Relaxed structures from a DFT study of Ta on Ge's site in GeTe (R3m)

They can include metastable forms and reference structures, such as a clean host or a free molecule. Learned potentials proposed many of the starting structures, and made any amorphous part.

A periodic cell (Ge24TaTe25, charge -2, atomic moments summing to 0.6 μB), relaxed in r2SCAN+rVV10 with forces of up to 0.35 eV/Å left:
50
Lattice="0 0 -10.8076 10.4285 6.0209 -3.6025 0 -12.0418 -3.6025" pbc="T T T"
Ge 8.226 -4.757 -14.624
Ge 10.421 -1.283 -14.61
Te 0.051 -9.562 -13.042
Te 2.16 -6.01 -13.006
Te 6.312 -6.03 -12.975
Te 8.415 -2.413 -13.019
Te 6.268 1.204 -12.98
Te 8.243 4.743 -12.967
Te 4.27 -2.406 -12.927
Ge 4.223 -7.231 -10.96
Ge 4.169 0.033 -10.976
Ge 6.351 3.652 -10.991
Ge 6.328 -3.681 -10.898
Ge 2.081 -3.628 -10.938
Ge 8.356 -0.005 -10.896
Te 2.101 -8.414 -9.416
Te 4.213 -4.828 -9.401
Te 8.389 -4.833 -9.351
Te 0.062 -4.745 -9.354
Te 2.188 -1.222 -9.435
Te 6.315 -1.167 -9.404
Te 8.374 2.442 -9.37
Te 4.077 2.338 -9.268
Ta 0.068 0.024 -8.069
Ge 6.24 -6.066 -7.352
Ge 0.009 -2.564 -7.419
Ge 4.112 -2.397 -7.406
Ge 6.294 1.225 -7.357
Ge 8.337 4.8 -7.358
Ge 0.019 -9.65 -7.321
Ge 2.084 -6.02 -7.29
Ge 8.344 -2.43 -7.335
Ge 2.25 1.284 -7.328
Ge 10.419 1.279 -7.294
Te 4.195 -7.241 -5.774
Te 2.134 -3.569 -5.814
Te 6.37 -3.624 -5.753
Te 4.205 -0.017 -5.812
Te 8.368 0.02 -5.798
Te 0.067 -7.164 -5.724
Te 6.267 3.601 -5.658
Te 0.005 -0.011 -5.302
Ge 2.129 -8.473 -3.774
Ge 4.186 -4.827 -3.696
Ge 2.093 -1.202 -3.721
Ge 6.268 -1.236 -3.692
Ge 4.175 2.395 -3.749
Ge 8.312 2.39 -3.746
Te 0.019 -2.378 -2.148
Te 2.118 1.208 -2.133

A periodic cell (Ge49TaTe50, charge -2, atomic moments summing to 0.6 μB), relaxed in r2SCAN+rVV10:
100
Lattice="10.4285 -6.0209 -7.205 0 12.0418 -7.205 10.4285 6.0209 7.205" pbc="T T T"
Ge 10.465 3.57 -10.8
Ge 8.367 7.124 -10.796
Ge 12.544 7.142 -10.838
Te 10.423 -1.196 -9.374
Te 4.143 9.711 -9.356
Te 8.337 9.653 -9.353
Te 16.711 9.744 -9.375
Te 8.372 2.469 -9.325
Te 12.533 2.463 -9.309
Te 6.251 6.084 -9.346
Te 10.469 6.084 -9.297
Te 12.549 9.667 -9.349
Te 14.665 6.085 -9.245
Ge 6.306 1.144 -7.174
Ge 10.381 1.115 -7.215
Ge 8.359 4.753 -7.238
Ge 12.5 4.777 -7.225
Ge 6.225 8.431 -7.22
Ge 10.43 8.371 -7.207
Ge 14.593 8.424 -7.191
Ge 8.321 11.944 -7.236
Ge 12.568 11.958 -7.124
Te 1.854 11.051 -5.995
Te 6.219 3.7 -5.759
Te 4.124 7.356 -5.774
Te 6.181 10.909 -5.773
Te 8.335 0.036 -5.715
Te 12.51 0.061 -5.743
Te 10.416 3.678 -5.745
Te 14.599 3.675 -5.728
Te 8.322 7.305 -5.748
Te 12.52 7.296 -5.741
Te 16.686 7.303 -5.726
Te 10.399 10.911 -5.684
Te 14.615 10.909 -5.662
Te 10.663 -3.673 -5.591
Te 18.944 10.873 -5.634
Ge 8.343 2.243 -3.761
Ge 12.694 9.713 -3.751
Ge 14.707 13.207 -3.776
Ge 6.275 -1.326 -3.673
Ge 16.577 2.386 -3.735
Ge 14.615 -1.255 -3.641
Ge 10.427 -1.25 -3.581
Ge 12.549 2.334 -3.601
Ge 4.21 2.367 -3.631
Ge 18.787 5.921 -3.636
Ge 2.041 5.971 -3.634
Ge 6.253 5.998 -3.608
Ge 10.435 5.999 -3.6
Ge 14.682 5.972 -3.618
Ge 4.166 9.644 -3.607
Ge 8.377 9.592 -3.599
Ge 16.72 9.604 -3.606
Ge 10.439 13.139 -3.601
Ge 6.246 13.267 -3.566
Te 10.412 1.234 -2.185
Te 1.864 1.275 -2.158
Te 6.241 1.27 -2.169
Te 4.153 4.89 -2.159
Te 8.335 4.896 -2.165
Te 12.539 4.892 -2.153
Te 14.607 1.25 -2.134
Te 16.708 4.835 -2.137
Te 6.215 8.516 -2.142
Te 10.441 8.52 -2.148
Te 14.641 8.524 -2.146
Te 8.343 12.135 -2.117
Te 12.506 12.125 -2.137
Te 10.334 15.922 -2.069
Ta 20.438 0.331 -0.297
Ge 19.143 2.668 -0.258
Ge 4.129 -0.051 -0.108
Ge 17.569 0.31 -0.134
Ge 6.263 3.531 -0.095
Ge 10.473 3.503 -0.099
Ge 8.411 7.182 -0.143
Ge 12.586 7.168 -0.117
Ge 10.489 10.819 -0.138
Ge 14.625 10.854 -0.109
Ge 12.471 14.482 -0.058
Ge 14.691 3.5 0.036
Ge 2.133 3.582 0.046
Ge 4.184 7.172 -0.033
Ge 6.236 10.808 -0.031
Ge 8.35 14.416 0.017
Te 8.348 2.393 1.346
Te 10.491 6.071 1.33
Te 6.285 6.078 1.399
Te 8.389 9.713 1.414
Te 12.552 9.73 1.374
Te 4.211 2.466 1.453
Te 12.523 2.465 1.453
Te 14.605 6.078 1.468
Te 10.431 13.321 1.456
Te 16.654 2.446 1.637
Ge 10.539 8.466 3.179
Ge 8.296 4.635 3.361
Ge 12.488 4.807 3.617
Te 8.533 7.166 4.501

A periodic cell (Ge49TaTe50, charge -2, atomic moments summing to 0.6 μB), relaxed in r2SCAN+rVV10:
100
Lattice="10.4285 -6.0209 -7.205 0 12.0418 -7.205 10.4285 6.0209 7.205" pbc="T T T"
Ta 10.433 6.073 -11.617
Ge 8.209 7.307 -10.952
Ge 10.42 3.463 -10.897
Ge 12.596 7.345 -10.902
Te 10.407 -1.161 -9.364
Te 8.318 2.49 -9.4
Te 12.506 2.486 -9.385
Te 6.276 6.068 -9.364
Te 14.539 6.077 -9.358
Te 4.155 9.69 -9.354
Te 8.345 9.66 -9.379
Te 12.483 9.669 -9.394
Te 16.67 9.692 -9.361
Te 10.408 6 -8.912
Ge 8.342 4.745 -7.332
Ge 12.498 4.76 -7.332
Ge 10.414 1.171 -7.238
Ge 10.404 8.344 -7.184
Ge 6.27 8.367 -7.211
Ge 14.554 8.369 -7.219
Ge 8.355 11.991 -7.208
Ge 12.471 12.015 -7.196
Te 10.408 -3.535 -5.811
Te 8.332 0.045 -5.779
Te 12.486 0.047 -5.783
Te 10.414 3.663 -5.751
Te 4.164 7.268 -5.763
Te 16.654 7.272 -5.773
Te 2.119 10.858 -5.814
Te 6.237 10.896 -5.763
Te 14.579 10.906 -5.766
Te 18.703 10.879 -5.796
Te 8.307 7.24 -5.699
Te 12.511 7.237 -5.706
Te 10.415 10.903 -5.705
Te 6.19 3.629 -5.639
Te 14.632 3.63 -5.648
Ge 10.404 -1.299 -3.74
Ge 8.327 2.327 -3.676
Ge 12.502 2.332 -3.677
Ge 4.185 2.366 -3.682
Ge 16.644 2.367 -3.685
Ge 4.096 9.658 -3.732
Ge 16.732 9.656 -3.743
Ge 6.255 -1.254 -3.611
Ge 14.596 -1.242 -3.633
Ge 2.081 5.935 -3.623
Ge 6.231 5.941 -3.634
Ge 10.404 5.88 -3.585
Ge 18.749 5.934 -3.631
Ge 14.592 5.951 -3.639
Ge 8.308 9.558 -3.619
Ge 12.524 9.561 -3.614
Ge 6.252 13.172 -3.608
Ge 14.587 13.171 -3.614
Ge 10.416 13.253 -3.613
Te 10.411 1.245 -2.186
Te 14.587 1.248 -2.152
Te 6.228 8.465 -2.16
Te 14.594 8.466 -2.162
Te 10.415 15.709 -2.16
Te 2.071 1.238 -2.123
Te 6.236 1.245 -2.149
Te 18.751 1.237 -2.123
Te 4.133 4.849 -2.122
Te 8.271 4.818 -2.106
Te 12.531 4.83 -2.114
Te 16.681 4.853 -2.125
Te 10.41 8.462 -2.128
Te 8.323 12.1 -2.137
Te 12.498 12.093 -2.144
Ge 4.147 0.007 -0.091
Ge 16.68 0.008 -0.094
Ge 2.097 3.504 -0.108
Ge 14.6 3.542 -0.066
Ge 18.719 3.497 -0.115
Ge 8.312 7.158 -0.054
Ge 12.532 7.159 -0.052
Ge 10.421 10.71 -0.053
Ge 6.235 3.534 -0.041
Ge 10.419 3.542 -0.041
Ge 4.159 7.201 -0.016
Ge 16.671 7.201 -0.014
Ge 6.197 10.733 -0.025
Ge 14.643 10.736 -0.014
Ge 8.332 14.408 -0.008
Ge 12.511 14.401 -0.016
Te 8.303 2.467 1.445
Te 12.521 2.467 1.443
Te 6.227 6.056 1.445
Te 10.418 6.056 1.413
Te 14.601 6.054 1.443
Te 8.325 9.663 1.443
Te 4.043 2.417 1.523
Te 16.739 2.424 1.499
Te 12.494 9.667 1.45
Te 10.415 13.351 1.506
Ge 8.34 4.769 3.584
Ge 12.501 4.772 3.589
Ge 10.413 8.327 3.611

A periodic cell (Ge24TaTe25, charge -3), relaxed in r2SCAN+rVV10 with forces of up to 0.39 eV/Å left:
50
Lattice="0 0 -10.8076 10.4285 6.0209 -3.6025 0 -12.0418 -3.6025" pbc="T T T"
Ge 8.226 -4.763 -14.622
Ge 10.41 -1.27 -14.593
Te 0.037 -9.576 -13.042
Te 2.162 -6.013 -13.009
Te 6.307 -6.042 -12.958
Te 8.416 -2.406 -12.991
Te 6.265 1.207 -12.98
Te 4.283 -2.405 -12.917
Te 8.231 4.737 -12.939
Ge 4.225 -7.218 -10.972
Ge 4.16 0.01 -10.984
Ge 6.313 3.63 -10.985
Ge 6.334 -3.708 -10.901
Ge 2.068 -3.633 -10.935
Ge 8.348 -0.012 -10.908
Te 2.102 -8.411 -9.399
Te 0.049 -4.751 -9.362
Te 4.205 -4.821 -9.392
Te 8.413 -4.834 -9.35
Te 2.17 -1.228 -9.436
Te 6.315 -1.165 -9.406
Te 8.363 2.442 -9.356
Te 4.077 2.337 -9.291
Ta 0.054 0.014 -8.056
Ge 6.241 -6.07 -7.359
Ge 0.004 -2.562 -7.415
Ge 4.117 -2.414 -7.386
Ge 6.309 1.224 -7.368
Ge 2.248 1.284 -7.35
Ge 8.369 4.817 -7.395
Ge 0.035 -9.613 -7.337
Ge 2.088 -6.028 -7.296
Ge 8.331 -2.44 -7.331
Ge 10.395 1.294 -7.299
Te 4.193 -7.243 -5.773
Te 2.137 -3.573 -5.784
Te 6.354 -3.634 -5.763
Te 4.21 -0.016 -5.795
Te 8.368 0.009 -5.788
Te 0.072 -7.152 -5.712
Te 6.283 3.613 -5.666
Te 0.048 0.016 -5.281
Ge 2.105 -8.47 -3.78
Ge 4.185 2.402 -3.778
Ge 8.31 2.393 -3.753
Ge 4.179 -4.831 -3.703
Ge 2.131 -1.206 -3.737
Ge 6.264 -1.227 -3.699
Te 2.143 1.222 -2.152
Te 0.03 -2.361 -2.148

A periodic cell (Ge49TaTe50, charge +3), relaxed in r2SCAN+rVV10:
100
Lattice="10.4285 -6.0209 -7.205 0 12.0418 -7.205 10.4285 6.0209 7.205" pbc="T T T"
Ta 10.417 6.006 -11.79
Ge 10.418 3.343 -10.902
Ge 8.131 7.337 -10.854
Ge 12.703 7.335 -10.852
Te 10.419 -1.23 -9.385
Te 8.332 2.392 -9.44
Te 12.505 2.392 -9.441
Te 6.236 6.019 -9.425
Te 14.596 6.017 -9.42
Te 4.143 9.642 -9.384
Te 8.328 9.637 -9.423
Te 12.506 9.634 -9.422
Te 16.69 9.64 -9.381
Te 10.416 6.025 -9.144
Ge 10.418 1.186 -7.255
Ge 6.24 8.433 -7.252
Ge 8.294 4.794 -7.223
Ge 12.536 4.793 -7.225
Ge 14.593 8.432 -7.25
Ge 10.415 8.478 -7.22
Te 10.418 -3.577 -5.827
Te 8.328 -0.004 -5.8
Te 12.508 -0.008 -5.8
Te 6.219 3.59 -5.76
Te 10.417 3.601 -5.776
Te 14.611 3.589 -5.761
Te 4.159 7.212 -5.799
Te 8.324 7.23 -5.775
Te 12.508 7.229 -5.775
Te 16.674 7.215 -5.797
Te 2.121 10.813 -5.83
Te 6.252 10.843 -5.794
Te 14.584 10.842 -5.794
Te 18.714 10.811 -5.831
Te 10.418 10.871 -5.75
Ge 10.417 -1.24 -3.736
Ge 2.082 5.962 -3.652
Ge 18.754 5.963 -3.653
Ge 4.134 9.645 -3.737
Ge 16.7 9.645 -3.736
Ge 6.207 -1.178 -3.646
Ge 14.627 -1.181 -3.645
Ge 4.106 2.371 -3.618
Ge 8.339 2.385 -3.638
Ge 12.496 2.383 -3.639
Ge 16.727 2.371 -3.62
Ge 6.238 6.028 -3.64
Ge 10.418 5.998 -3.618
Ge 14.597 6.028 -3.642
Ge 8.312 9.634 -3.633
Ge 12.523 9.632 -3.634
Ge 6.288 13.259 -3.64
Ge 10.416 13.31 -3.612
Ge 14.543 13.26 -3.645
Te 6.229 1.191 -2.17
Te 10.417 1.186 -2.187
Te 14.606 1.192 -2.173
Te 4.143 4.802 -2.174
Te 8.312 4.799 -2.161
Te 12.525 4.798 -2.162
Te 16.691 4.802 -2.178
Te 6.237 8.429 -2.189
Te 14.6 8.429 -2.19
Te 10.418 8.451 -2.155
Te 8.331 12.062 -2.168
Te 12.503 12.062 -2.168
Te 2.052 1.19 -2.141
Te 18.779 1.192 -2.139
Te 10.416 15.679 -2.132
Ge 4.201 0.037 -0.064
Ge 16.634 0.037 -0.066
Ge 2.123 3.608 -0.066
Ge 10.419 3.618 -0.066
Ge 18.714 3.612 -0.065
Ge 8.338 7.205 -0.065
Ge 12.498 7.207 -0.067
Ge 10.415 10.725 -0.05
Ge 8.345 14.394 -0.062
Ge 12.489 14.397 -0.066
Ge 8.347 0.03 -0.025
Ge 12.488 0.03 -0.023
Ge 6.295 3.637 -0.024
Ge 14.537 3.64 -0.024
Ge 4.189 7.209 -0.033
Ge 16.644 7.211 -0.033
Ge 6.261 10.805 -0.03
Ge 14.569 10.805 -0.033
Te 8.337 2.421 1.424
Te 12.498 2.421 1.427
Te 6.254 6.012 1.427
Te 10.418 6.015 1.4
Te 14.581 6.015 1.426
Te 8.336 9.608 1.419
Te 12.497 9.608 1.419
Te 4.111 2.377 1.476
Te 16.727 2.378 1.473
Te 10.419 13.301 1.47
Ge 8.357 4.829 3.601
Ge 12.472 4.83 3.599
Ge 10.415 8.391 3.592

A periodic cell (Ge49TaTe50, charge +1, atomic moments summing to 1.2 μB), relaxed in r2SCAN+rVV10 with forces of up to 0.11 eV/Å left:
100
Lattice="10.4285 -6.0209 -7.205 0 12.0418 -7.205 10.4285 6.0209 7.205" pbc="T T T"
Ta 10.417 5.997 -11.774
Ge 10.418 3.416 -10.885
Ge 8.182 7.308 -10.838
Ge 12.654 7.309 -10.838
Te 10.418 -1.215 -9.402
Te 8.338 2.412 -9.445
Te 12.497 2.413 -9.443
Te 6.246 6.013 -9.432
Te 14.587 6.011 -9.43
Te 4.142 9.641 -9.392
Te 8.339 9.629 -9.433
Te 12.497 9.629 -9.43
Te 16.691 9.641 -9.392
Te 10.418 6.055 -9.04
Ge 10.418 1.206 -7.255
Ge 8.312 4.806 -7.252
Ge 12.522 4.807 -7.251
Ge 6.254 8.428 -7.25
Ge 14.578 8.425 -7.251
Ge 10.416 8.486 -7.25
Te 10.42 -3.558 -5.854
Te 2.146 10.804 -5.857
Te 18.691 10.801 -5.856
Te 8.331 0.001 -5.804
Te 12.506 0.004 -5.803
Te 10.417 3.612 -5.781
Te 4.166 7.22 -5.801
Te 8.332 7.232 -5.777
Te 12.503 7.232 -5.776
Te 16.668 7.221 -5.8
Te 6.257 10.838 -5.798
Te 14.582 10.835 -5.799
Te 6.21 3.587 -5.749
Te 14.623 3.588 -5.747
Te 10.417 10.904 -5.728
Ge 10.419 -1.265 -3.781
Ge 4.109 9.657 -3.777
Ge 16.724 9.66 -3.778
Ge 6.214 -1.176 -3.658
Ge 14.621 -1.18 -3.659
Ge 8.342 2.388 -3.654
Ge 12.496 2.389 -3.651
Ge 2.08 5.984 -3.666
Ge 6.236 6.039 -3.655
Ge 14.6 6.037 -3.656
Ge 18.754 5.983 -3.668
Ge 6.279 13.256 -3.651
Ge 14.554 13.256 -3.655
Ge 4.127 2.391 -3.636
Ge 16.711 2.393 -3.636
Ge 10.419 6.012 -3.608
Ge 8.312 9.635 -3.648
Ge 12.525 9.637 -3.649
Ge 10.415 13.288 -3.631
Te 2.062 1.2 -2.151
Te 6.242 1.196 -2.186
Te 10.418 1.191 -2.195
Te 14.595 1.192 -2.188
Te 18.774 1.198 -2.152
Te 4.148 4.814 -2.188
Te 8.313 4.804 -2.163
Te 12.523 4.806 -2.163
Te 16.688 4.815 -2.188
Te 6.237 8.43 -2.196
Te 14.601 8.43 -2.196
Te 10.419 8.457 -2.15
Te 8.325 12.051 -2.181
Te 12.508 12.053 -2.183
Te 10.416 15.676 -2.145
Ge 4.19 0.034 -0.077
Ge 16.649 0.034 -0.073
Ge 2.109 3.601 -0.076
Ge 10.417 3.611 -0.095
Ge 18.728 3.599 -0.075
Ge 8.331 7.219 -0.093
Ge 12.504 7.217 -0.093
Ge 8.349 14.426 -0.08
Ge 12.485 14.426 -0.078
Ge 8.358 0.035 -0.025
Ge 12.477 0.037 -0.022
Ge 6.269 3.63 -0.03
Ge 14.563 3.628 -0.035
Ge 4.194 7.226 -0.032
Ge 16.641 7.225 -0.033
Ge 6.254 10.807 -0.031
Ge 10.417 10.768 -0.049
Ge 14.578 10.808 -0.036
Te 8.335 2.421 1.42
Te 12.5 2.425 1.421
Te 6.255 6.013 1.417
Te 10.418 6.014 1.372
Te 14.582 6.011 1.415
Te 8.338 9.622 1.414
Te 12.499 9.623 1.413
Te 4.106 2.373 1.472
Te 16.731 2.377 1.471
Te 10.417 13.332 1.485
Ge 8.359 4.835 3.587
Ge 12.472 4.838 3.588
Ge 10.417 8.398 3.577

A periodic cell (Ge49TaTe50, charge -3), relaxed in r2SCAN+rVV10:
100
Lattice="10.4285 -6.0209 -7.205 0 12.0418 -7.205 10.4285 6.0209 7.205" pbc="T T T"
Ge 12.489 7.222 -10.851
Ge 10.462 3.61 -10.811
Ge 8.359 7.265 -10.806
Te 10.484 -1.097 -9.426
Te 14.569 6.023 -9.358
Te 4.272 9.636 -9.428
Te 12.491 9.625 -9.354
Te 8.346 2.414 -9.332
Te 12.54 2.426 -9.316
Te 6.256 6.031 -9.334
Te 10.444 6.037 -9.304
Te 8.36 9.663 -9.326
Te 16.522 9.534 -9.232
Ge 8.34 -2.335 -7.194
Ge 10.468 1.233 -7.203
Ge 6.317 1.254 -7.222
Ge 8.354 4.827 -7.196
Ge 12.473 4.82 -7.181
Ge 4.233 4.862 -7.244
Ge 2.137 8.397 -7.213
Ge 10.415 8.379 -7.191
Ge 14.613 8.445 -7.159
Ge 6.293 8.46 -7.216
Ge 16.651 4.878 -7.142
Ge 12.546 11.986 -7.142
Te 10.323 -3.883 -6.003
Te 1.789 10.891 -6.014
Te 12.489 -0.062 -5.755
Te 6.182 10.854 -5.759
Te 8.373 0.102 -5.697
Te 6.266 3.636 -5.732
Te 10.42 3.618 -5.713
Te 14.592 3.575 -5.708
Te 4.253 7.222 -5.719
Te 8.33 7.226 -5.724
Te 12.428 7.182 -5.679
Te 16.643 7.242 -5.686
Te 14.585 10.808 -5.688
Te 10.385 10.857 -5.715
Te 18.815 10.871 -5.361
Ge 14.701 6.098 -3.753
Ge 12.63 9.685 -3.76
Ge 6.346 -1.288 -3.733
Ge 16.575 2.447 -3.688
Ge 2.069 6.149 -3.714
Ge 18.78 6.073 -3.666
Ge 10.402 13.102 -3.706
Ge 14.646 13.236 -3.665
Ge 10.436 -1.184 -3.606
Ge 14.609 -1.222 -3.6
Ge 4.184 2.422 -3.59
Ge 8.32 2.39 -3.562
Ge 12.529 2.398 -3.565
Ge 6.222 6.025 -3.567
Ge 10.448 6.044 -3.554
Ge 4.174 9.649 -3.609
Ge 16.635 9.608 -3.572
Ge 8.326 9.659 -3.569
Ge 6.233 13.265 -3.611
Te 2.009 1.168 -2.181
Te 18.978 1.67 -2.168
Te 16.68 4.85 -2.2
Te 12.531 12.029 -2.202
Te 10.898 15.61 -2.193
Te 6.228 1.192 -2.126
Te 10.413 1.18 -2.112
Te 14.617 1.192 -2.129
Te 4.136 4.821 -2.127
Te 8.307 4.818 -2.079
Te 12.508 4.804 -2.122
Te 10.403 8.449 -2.122
Te 14.573 8.423 -2.142
Te 6.21 8.453 -2.113
Te 8.328 12.07 -2.139
Ge 17.541 -0.108 -0.294
Ge 8.681 15.218 -0.254
Ge 4.076 -0.009 -0.062
Ge 2.025 3.546 -0.055
Ge 8.29 0.092 0.001
Ge 6.25 3.606 -0.04
Ge 14.679 3.616 -0.024
Ge 10.457 3.665 -0.017
Ge 4.219 7.146 0.004
Ge 8.388 7.235 -0.018
Ge 12.469 7.223 -0.04
Ge 10.447 10.924 -0.028
Te 4.111 2.381 1.426
Te 12.556 2.424 1.442
Te 16.744 2.421 1.447
Te 14.636 6.066 1.409
Te 12.55 9.677 1.399
Te 10.46 13.309 1.442
Te 8.329 2.437 1.481
Te 6.267 6.009 1.481
Te 10.435 6.043 1.501
Te 8.367 9.679 1.451
Ge 12.736 4.851 3.422
Ge 10.574 8.624 3.424
Ge 8.565 4.954 4.329
Ta 9.825 5.672 6.684

A periodic cell (Ge49TaTe50, charge +2, atomic moments summing to 0.6 μB), relaxed in r2SCAN+rVV10:
100
Lattice="10.4285 -6.0209 -7.205 0 12.0418 -7.205 10.4285 6.0209 7.205" pbc="T T T"
Ta 10.426 6.006 -11.768
Ge 10.427 3.386 -10.883
Ge 8.157 7.322 -10.841
Ge 12.686 7.317 -10.846
Te 10.422 -1.221 -9.388
Te 8.338 2.404 -9.435
Te 12.507 2.401 -9.434
Te 6.242 6.014 -9.416
Te 14.597 6.015 -9.419
Te 4.146 9.64 -9.385
Te 8.338 9.634 -9.418
Te 12.504 9.629 -9.422
Te 16.689 9.639 -9.384
Te 10.41 6.036 -9.084
Ge 10.421 1.196 -7.25
Ge 8.3 4.798 -7.234
Ge 12.526 4.803 -7.234
Ge 6.249 8.43 -7.247
Ge 14.591 8.432 -7.245
Ge 10.417 8.478 -7.234
Te 10.424 -3.573 -5.837
Te 8.329 -0.002 -5.797
Te 12.51 -0.005 -5.798
Te 10.417 3.604 -5.768
Te 4.162 7.215 -5.8
Te 8.329 7.23 -5.773
Te 12.506 7.231 -5.77
Te 16.675 7.216 -5.796
Te 2.129 10.806 -5.837
Te 6.255 10.843 -5.799
Te 14.584 10.843 -5.793
Te 18.72 10.809 -5.837
Te 6.214 3.589 -5.741
Te 14.616 3.591 -5.749
Te 10.42 10.883 -5.731
Ge 4.129 9.654 -3.751
Ge 10.421 -1.252 -3.749
Ge 2.087 5.974 -3.652
Ge 18.756 5.974 -3.652
Ge 16.713 9.655 -3.749
Ge 6.215 -1.18 -3.646
Ge 14.623 -1.181 -3.647
Ge 4.122 2.381 -3.625
Ge 8.341 2.39 -3.638
Ge 12.497 2.388 -3.636
Ge 16.717 2.382 -3.626
Ge 6.238 6.035 -3.644
Ge 10.418 6.012 -3.603
Ge 14.601 6.035 -3.642
Ge 8.314 9.636 -3.639
Ge 12.523 9.636 -3.638
Ge 6.289 13.257 -3.642
Ge 10.418 13.294 -3.619
Ge 14.553 13.258 -3.643
Te 6.236 1.193 -2.172
Te 10.419 1.19 -2.19
Te 14.604 1.191 -2.171
Te 4.149 4.807 -2.175
Te 8.311 4.802 -2.154
Te 12.523 4.806 -2.156
Te 16.693 4.806 -2.174
Te 6.24 8.431 -2.188
Te 14.6 8.43 -2.191
Te 8.331 12.056 -2.168
Te 12.507 12.058 -2.17
Te 2.059 1.194 -2.14
Te 18.776 1.197 -2.142
Te 10.419 8.456 -2.145
Te 10.418 15.674 -2.132
Ge 4.189 0.036 -0.072
Ge 16.649 0.034 -0.063
Ge 2.12 3.602 -0.07
Ge 10.422 3.615 -0.074
Ge 18.723 3.607 -0.066
Ge 8.339 7.216 -0.069
Ge 12.501 7.216 -0.071
Ge 8.355 14.412 -0.069
Ge 12.485 14.414 -0.072
Ge 8.356 0.029 -0.022
Ge 12.482 0.029 -0.02
Ge 6.288 3.636 -0.02
Ge 14.55 3.636 -0.02
Ge 4.195 7.219 -0.026
Ge 16.644 7.222 -0.027
Ge 6.26 10.807 -0.023
Ge 10.42 10.757 -0.036
Ge 14.576 10.809 -0.027
Te 8.338 2.421 1.425
Te 12.5 2.42 1.428
Te 6.258 6.013 1.43
Te 10.42 6.017 1.395
Te 14.582 6.016 1.426
Te 8.341 9.617 1.425
Te 12.499 9.617 1.425
Te 4.106 2.372 1.479
Te 16.729 2.378 1.473
Te 10.422 13.316 1.481
Ge 8.359 4.83 3.601
Ge 12.474 4.833 3.599
Ge 10.419 8.398 3.592

A periodic cell (Ge24TaTe25, charge +3), relaxed in HSE06 with forces of up to 0.12 eV/Å left:
50
Lattice="0 0 -10.8076 10.4285 6.0209 -3.6025 0 -12.0418 -3.6025" pbc="T T T"
Ge 8.15 -4.687 -14.555
Te 6.337 -5.997 -13.056
Te 8.378 -2.428 -13.063
Te 0.038 -9.555 -13.012
Te 2.144 -6.013 -12.997
Te 4.225 -2.414 -12.951
Te 6.29 1.188 -12.99
Te 8.333 4.794 -13.03
Ge 6.476 3.722 -11.074
Ge 0 -7.355 -10.995
Ge 4.188 -7.224 -10.883
Ge 2.023 -3.637 -10.944
Ge 4.231 0.014 -10.941
Ge 8.347 0.003 -10.864
Ge 6.319 -3.64 -10.846
Ge 10.42 -3.584 -10.82
Te 8.417 2.442 -9.45
Te 2.132 -8.411 -9.43
Te 4.213 -4.819 -9.413
Te 8.368 -4.816 -9.364
Te 0.038 -4.738 -9.357
Te 2.185 -1.234 -9.408
Te 6.309 -1.182 -9.394
Te 4.1 2.352 -9.334
Ta 0.05 0.015 -8.153
Ge 4.071 -2.37 -7.398
Ge 2.402 1.373 -7.361
Ge 2.089 -6.054 -7.265
Ge 6.169 -5.975 -7.347
Ge 0.026 -2.662 -7.345
Ge 8.306 -2.478 -7.343
Ge 6.281 1.194 -7.278
Ge 8.324 4.789 -7.234
Te 2.098 -3.592 -5.86
Te 4.188 -7.212 -5.786
Te 6.359 -3.642 -5.752
Te 4.222 0.006 -5.831
Te 8.377 0.007 -5.81
Te 6.291 3.618 -5.777
Te 0.035 -7.196 -5.748
Te 0.02 -0.004 -5.555
Ge 2.142 -8.412 -3.737
Ge 4.188 -4.839 -3.659
Ge 6.242 -1.207 -3.662
Ge 8.349 2.283 -3.747
Ge 0.021 -4.774 -3.639
Ge 2.119 -1.251 -3.617
Ge 4.104 2.352 -3.647
Te 0.028 -2.409 -2.158
Te 2.091 1.19 -2.155

A periodic cell (Ge24TaTe25, charge +2, net moment 1 μB), relaxed in HSE06 with forces of up to 0.11 eV/Å left:
50
Lattice="0 0 -10.8076 10.4285 6.0209 -3.6025 0 -12.0418 -3.6025" pbc="T T T"
Ge 10.421 -1.345 -14.625
Ge 8.163 -4.709 -14.549
Te 6.332 -6.01 -13.052
Te 8.379 -2.428 -13.063
Te 0.056 -9.544 -13.03
Te 2.146 -6.013 -12.998
Te 4.229 -2.41 -12.967
Te 6.295 1.198 -13.002
Te 8.314 4.783 -13.011
Ge 6.47 3.719 -11.081
Ge 4.218 0.022 -10.956
Ge 4.191 -7.24 -10.874
Ge 2.038 -3.638 -10.936
Ge 8.35 0.001 -10.866
Ge 6.323 -3.64 -10.849
Te 2.119 -8.416 -9.437
Te 4.213 -4.828 -9.41
Te 8.365 -4.824 -9.36
Te 2.203 -1.224 -9.426
Te 6.309 -1.18 -9.395
Te 8.403 2.444 -9.446
Te 0.047 -4.731 -9.347
Te 4.07 2.335 -9.305
Ta 0.066 0.025 -8.115
Ge 6.199 -5.985 -7.355
Ge 4.056 -2.368 -7.426
Ge 2.367 1.351 -7.353
Ge 2.094 -6.04 -7.281
Ge 0.016 -2.639 -7.339
Ge 8.313 -2.464 -7.333
Ge 6.268 1.205 -7.27
Ge 8.314 4.783 -7.256
Ge 0.005 -9.628 -7.225
Te 2.1 -3.591 -5.86
Te 0.04 -7.196 -5.764
Te 4.197 -7.213 -5.799
Te 4.212 -0.002 -5.837
Te 8.368 0.016 -5.808
Te 6.372 -3.638 -5.742
Te 6.268 3.603 -5.716
Te -0.001 -0.016 -5.468
Ge 2.142 -8.427 -3.751
Ge 8.358 2.314 -3.753
Ge 4.189 -4.836 -3.661
Ge 6.258 -1.21 -3.677
Ge 4.149 2.378 -3.675
Ge 0.023 -4.771 -3.644
Ge 2.106 -1.227 -3.624
Te 0.018 -2.41 -2.155
Te 2.102 1.197 -2.157
